First-principles data

Formula, Symmetry, Case, observed, Method, Result
B20 CoGe, P213, at 6 GPa, "CoGe (P213) at ambient pressure: band gap 0 eV (metallic, no gap)", r2SCAN+rVV10, theoretical band gap 0.00 eV
orthorhombic CGe3Si2Sn2, Amm2, "+1.5% uniaxial strain along [010], other dimensions held", -, LDA, "near-Fermi-level density of states (DOS, window half-width ≈ 0.2 eV) 0.123 states/eV per atom"
orthorhombic HfO8Ta3, Cmmm, -, -, PBEsol, theoretical density 11.47 g/cm3; average nearest-neighbor distance 2.143 Å; unit-cell parameter a 7.076 Å; lattice parameter b 9.896 Å; c lattice constant 3.513 Å; mean bond length between the Ta site and its 4 nearest neighbours 2.144 Å
monoclinic MoTe4Ti, P21/m, -, -, PBE+D3(BJ), formation energy from the elements -0.46 eV/atom